## elementary step cyclo-C6* → open-chain C6* over Si-terminated Mo3Si(110), chain-C6: a chain of bare carbon atoms, ring-C6: a ring of bare carbon atoms
r²SCAN+rVV10//rev-vdW-DF2 results
remark: the same calculation in rev-vdW-DF2 missed its lab check
activation energy from the adsorbed reactant: 0.70 eV

## polar Pca2₁ phase of HfO2 with 6.25 cat.% B and compensating vacancies on 1.56% of O sites, stress-free, one quasi-random Hf30B2O63 cell
r²SCAN+rVV10 results
cell volume per cation: 33.09 Å³
mean polar displacement of the anions from their fluorite sites: 0.245 angstrom

## isolated neutral H–Zn diatomic system, lowest electronic state found, relative to the separate atoms
scalar-relativistic PBE0 results
remark: not checked against measurements
interaction energy ΔE_int at 0.25 Å: 407.2 eV
interaction energy ΔE_int at 0.3 Å: 261.9 eV
interaction energy ΔE_int at 0.35 Å: 175.0 eV
interaction energy ΔE_int at 0.4 Å: 121.2 eV
interaction energy ΔE_int at 0.45 Å: 86.59 eV
interaction energy ΔE_int at 0.5 Å: 63.57 eV

## bare CoSi2(111), ending in a Si-Co-Si trilayer, C atom (in C6H16NSi; bonded to 3 H and C; one of 4 alike) of reacted SiH3(NiPr2) (split into C6H16NSi (on Co and Si) and H (on Co and Si)), coverage 0.91 per nm²
r²SCAN on r²SCAN+rVV10 geometries results
remark: other products may be lower
ground-state Bader charge of C: -0.02 e
Bader charge of C with the core hole (hole charge included): -1.14 e
increase in the adsorbate's Bader electron population with the core hole (an overestimate of the charge transfer): 0.39
range of initial-state C 1s core-level shifts among like atoms (max − min): 0.24 eV

## gas-phase reaction MoOCl4 + C6H5OH → MoO(OC6H5)Cl3 + HCl, second reactant: a molecular model of a phenolic hydroxyl; surface modeled: an oxidised carbon mask, or a resist
transition-state theory with Eckart tunneling on PW6B95-D3(BJ)//ωB97X-D3(BJ) results
remark: not checked against measurements
common logarithm of the high-pressure limiting rate coefficient in cm³ molecule⁻¹ s⁻¹ at 100 °C: -17.3
common logarithm of the high-pressure limiting rate coefficient in cm³ molecule⁻¹ s⁻¹ at 200 °C: -17.0
common logarithm of the high-pressure limiting rate coefficient in cm³ molecule⁻¹ s⁻¹ at 300 °C: -16.7
common logarithm of the high-pressure limiting rate coefficient in cm³ molecule⁻¹ s⁻¹ at 400 °C: -16.5

## wurtzite GaN with Mg on 16.7% of the cation sites and Ge on 16.7% of the cation sites, stress-free, one quasi-random Ga32Mg8Ge8N48 cell
LDA results
remark: not checked against measurements
unit-cell parameter a: 3.174 angstrom
unit-cell parameter c: 5.150 angstrom

## otherwise H-covered GaN(0001), reaction InCH3(g) + NH2* → NH(InH(CH3))* (insertion in a surface bond) at a surface Ga atom, H on three top atoms in four, a neighbouring Ga bears H, 1.05 nm² cell
r²SCAN+rVV10 results
remark: not checked against measurements; the surface rearranged as it relaxed
pre-reaction adsorption energy, negative when bound: -2.76 eV
reaction energy ΔE, separated reactants → product: -1.55 eV

## gas-phase dissociative electron attachment e⁻ + GeF(dmamp) → Ge(dmamp) + F⁻, dmamp: 1-dimethylamino-2-methyl-2-propoxo
B2GP-PLYP-D3(BJ)//ωB97X-D3(BJ) results
remark: not checked against measurements
Eth (thermochemical, 0 K): 2.37 eV

## an extra Li atom in hydrogenated amorphous silicon carbonitride (SiCN:H) with 39% H, charge 0, mean over cells
r²SCAN+rVV10 on r²SCAN geometries results
remark: not checked against measurements; the glass is a bond-switching model; charge or spin leaves the guest in some cells
energy barrier to migrate 10 Å from the most stable site: 1.23 eV

## 3C-gallium monophosphide, Si_i diffusion, path: the lowest for long-range travel, charge +2
r2SCAN results
remark: a rival form or path lies close; not checked against measurements
lowest principal component of the activation elastic dipole tensor, transition state minus the orientation average of the ground state (positive if the crystal expands): -10.4 eV
ΔP2 (ΔP1 ≤ ΔP2 ≤ ΔP3), principal values of the saddle-point elastic dipole minus the orientation-averaged ground-state dipole, positive = expansive: -4.1 eV
maximum eigenvalue of the elastic dipole difference P_saddle − ⟨Pgs⟩, with ⟨ ⟩ the average over orientations (positive = expansive): 13.1 eV

## gas-phase reaction GeCl3(OtBu) → GeCl3(OH) + Me2C=CH2
CCSD(T)//PBE0-D3(BJ) results
remark: not checked against measurements
298 K reaction enthalpy: 64.5 kJ mol⁻¹

## the gas-phase reaction MoCp2H2 + NH3 → MoCp2H(NH2) + H2
r²SCAN-D4//PBE0-D3(BJ) results
remark: not checked against measurements
298 K reaction enthalpy: 67.7 kJ mol⁻¹

## bare Rh(111) surface, Cl atom (bonded to Zr, and to Rh of the surface; one of 4 alike) of intact adsorbed ZrCl4, coverage 1.01 per nm²
r²SCAN ΔSCF on r²SCAN+rVV10 geometries results
remark: not checked against measurements
Cl 2p3/2 BE shift (after adding the work function of the surface without adsorbates, reference: Cl attached to Zr in ZrCl4 vapor): -2.53 eV
ΔBE_initial(Cl 2p3/2) vs. Cl bonded to Zr in ZrCl4(g), with Φ of the adsorbate-free surface added: 0.11 eV
final-state term of ΔBE(Cl 2p3/2) vs. Cl bonded to Zr in gas-phase ZrCl4, after adding the work function Φ of the adsorbate-free surface: -2.64 eV

## α-cristobalite SiO2(101) with 4.9 single silanols per nm², after replacing 3.7 OH per nm² by Cl, 1.63 nm² cell
r²SCAN+rVV10 results
mean Bader charge before modification of surface Si bonded to 1 Cl of the added atoms: 3.35 e
Q_Bader (mean, after modification) of surface Si bonded to 1 added Cl: 3.30 e
mean Si–O back-bond length before modification, for back bonds that stay intact, surface Si bonded to 1 of the added Cl: 1.618 angstrom
final mean length of surviving Si–O back bonds at surface Si coordinated by 1 added Cl: 1.611 angstrom

## pristine Mo(110), H2O adsorbed on a full inhibitor layer of acetic acid (bound by AcOH → C2H3O* + O* + ½ H2; 3.9 per nm²), 1.54 nm² cell
transition-state theory on r²SCAN+rVV10 results
remark: this method missed its lab check on layers' densities and losses
Arrhenius E_des for intact molecular desorption at 250 °C: 0.41 eV
log10 of the prefactor of molecular desorption in s⁻¹ at 250 °C: 15.0
base-10 logarithm of the rate constant for desorption of the intact molecule in s⁻¹ at 150 °C: 10.2
base-10 logarithm of the rate constant for desorption of the intact molecule in s⁻¹ at 250 °C: 11.1
base-10 logarithm of the rate constant for desorption of the intact molecule in s⁻¹ at 350 °C: 11.7
base-10 logarithm of the rate constant for desorption of the intact molecule in s⁻¹ at 450 °C: 12.1

## amorphous In-Ga-Zn oxide (In:Ga:Zn = 3:2:1), O atom (bonded to 1 In, 1 Ga and 1 Zn; 2.90 Å from the defect) at an O vacancy (charge 0; the missing O was bonded to 2 In and 2 Ga; nearest metals In at 2.1 Å, In at 2.1 Å, Ga at 2.1 Å, Ga at 2.4 Å and In at 3.5 Å)
r2SCAN results
remark: not checked against measurements; a learned potential made the glass; with the core hole its sign may differ
initial-state O 1s binding energy relative to the average for oxygen in the defect-free film: -0.18 eV
O 1s binding energy shift in the initial-state approximation, relative to the same atom without the defect: 0.07 eV

## reaction Ir(Me-amd)* → Ir* + Me-amd* on Al/Ir-terminated IrAl(110), Me-amd: N,N'-dimethylacetamidinate
optB88-vdW//rev-vdW-DF2 results
remark: this method puts whole depositions too far uphill
energy of reaction with all species adsorbed separately: 0.16 eV

## Hf3AlN [Cmcm], r2SCAN structure, axes a < c < b
r2SCAN results
average Fermi velocity: 4.93 ×10⁵ m/s

## slab model of the monoclinic HfO2 (011) surface (P21/c, free-standing, 8 cation layers), in-plane lattice relaxed, with areas as cut, bare
r²SCAN+rVV10 results
remark: not checked against measurements; the k-mesh can miss a band edge
χ (bulk CBM, two-surface average): 1.89 eV

## amorphous InGaZnO4 of low density (5.53 g/cm³), Zn atom (bonded to 4 O at 1.91 to 1.98 Å), defect-free, quenched sample 6
HSE06 on r²SCAN geometries results
remark: such values missed their lab check; a learned potential made the glass; the sign means little, as η is near 1
⁶⁷Zn quadrupolar coupling constant C_Q: -13.3 MHz

## amorphous In-Ga-Zn oxide (In:Ga:Zn = 3:1:2), In atom (bonded to 6 O; 3.28 Å from the defect) at an O vacancy (charge +2; the missing O was bonded to 2 In and 1 Ga; nearest metals In at 2.2 Å, In at 2.5 Å, Ga at 3.0 Å, Ga at 3.1 Å and In at 3.3 Å)
r2SCAN results
remark: not checked against measurements; a learned potential made the glass; includes a lasting rearrangement of the glass; without the cell's charged background, about 0.2 eV higher per unit of positive charge; with the core hole its sign may differ
initial-state In 1s binding energy relative to the average for indium in the defect-free film: -0.03 eV
In 1s binding energy shift in the initial-state approximation, relative to the same atom without the defect: -0.21 eV

## zincblende Si0.5Ge0.5 [F-43m], Si-site B paired with a Si monovacancy, an ordered alloy, charge 0, spin 1/2, about Cs symmetry, nucleus: Ge with 4 Si at 2.40 to 2.41 Å, 4.0 Å from the atom with the most spin, mean of 2 alike
HSE06 results
remark: the isotropic part lacks core polarization
smallest-magnitude principal value of the ⁷³Ge hyperfine tensor: -7.55 MHz
germanium-73 hyperfine tensor eigenvalue with the middle absolute value: -7.91 MHz
⁷³Ge A-tensor eigenvalue of largest magnitude: -14.2 MHz

## bare, unpassivated (110) NiAl, reacted Cl2 (split into 2 × Cl (on Al and Ni)), coverage 1.08 per nm²
r²SCAN on r²SCAN+rVV10 geometries results
remark: other products may be lower
WF after adsorption: 4.81 eV

## an adatom of Cu on free-standing monolayer 2H-MoSe2
HSE06 results
preferred charge state when the Fermi level lies at the middle of the band gap: 1 e
maximum stable charge state: 1 e
stable charge state, min.: 0.00 e

## substitutional As on the Si site 0.6 Å below the Ni-terminated δ-Ni2Si(100) surface, axes b < a < c, As relaxes off the site
r²SCAN+rVV10 on rescaled rev-vdW-DF2 geometries results
remark: the same calculation in rev-vdW-DF2 missed its lab check on pure metals
segregation energy relative to the equivalent site 3.5 Å below the surface (negative if this site is favored): -1.47 eV

## gas-phase reaction TiCpEt3 → TiCpEt2 + Et
PBE0-D3(BJ) results
initial-state Ti-C bond length for the ligand that is lost: 2.094 angstrom
Σ(Wiberg-Mayer bond orders) to the leaving ligand: 0.81
relaxed stretching force constant of the bond being broken: 169 N/m
total Bader charge of the departing ligand in the reactant complex: -0.48 e
electronic dissociation energy to unrelaxed fragments: 281 kJ mol⁻¹

## LaCuSn [P63/mmc]
r2SCAN results
a-axis lattice constant: 4.557 angstrom
c-axis length: 8.405 angstrom
experiment: a = 4.583, c = 8.173 Å (powder and single-crystal XRD)

## c-elemental silicon, Ta substitutional, charge -1, spin 1, about Td symmetry, nucleus: Ta with 4 Si at 2.49 Å, part of the defect and with the most spin
DD-PBE0 on HSE06 geometries results
N↑ − N↓ in the atom's Voronoi cell: 1.086 electrons

## Zr-substituted perovskite SrTiO3 (1 Zr on Ti sites per 4 formula units), (001) film at -2% biaxial strain, space group P4, pseudocubic axes a ≤ b, single domain at 0 K and fixed strain
r²SCAN+rVV10 with PBEsol's Born charges and ε∞ results
remark: this method missed its lab check; for one orientation of the dopants; the cell is polar, so this may be a frozen ferroelectric's response; omits the quantum motion that keeps real SrTiO3 non-polar
Tr(ε_static)/3: 84.6
out-of-plane static dielectric constant: 40.7
static dielectric constant ε0 in the a direction: 106
b-axis static dielectric constant: 106
c-axis static dielectric constant: 40.7

## gas-phase dissociation Si(OMe)3(StBu) → Si(OMe)3 + StBu
B2GP-PLYP-D3(BJ)//ωB97X-D3(BJ) results
remark: not checked against measurements
bond cleavage energy at 0 K: 4.03 eV

## amorphous mixed oxide of indium, gallium and zinc in the atomic proportions 1:3:2, Ga atom (with a share of the trapped electrons; neighbours O at 1.87, 1.98 and 1.99 Å; nearest metal Ga at 2.53 Å; 1.4 Å from the defect) at an O vacancy (charge 0; the missing O was bonded to 3 Ga; nearest metals Ga at 1.4 Å, Ga at 1.6 Å, Ga at 3.3 Å, Zn at 3.3 Å and Zn at 3.3 Å)
r²SCAN ΔSCF results
remark: not checked against measurements; a learned potential made the glass
Ga 2p core-level binding energy shift relative to the Ga average in the defect-free film: -0.33 eV

## bare Co(0001), reaction Ru(EtCp)2 → C14H17Ru* + H* (by C-H scission; Ru(EtCp)2 = bis(ethylcyclopentadienyl)ruthenium) at a full inhibitor layer of acetic acid (bound by AcOH → C2H3O2* + ½ H2; 6.8 per nm²), 1.47 nm² cell, gas at 10 Pa
transition-state theory on r²SCAN+rVV10 results
remark: not checked against measurements; an unconfirmed saddle; assumes that the H is carried off; the inhibitors move aside, over an unknown barrier; with estimated vibrations
log10 of the net turnover frequency in s⁻¹ at 150 °C, neglecting competing reactions: -18.2
log10 of the net turnover frequency in s⁻¹ at 250 °C, neglecting competing reactions: -15.0
log10 of the net turnover frequency in s⁻¹ at 350 °C, neglecting competing reactions: -12.8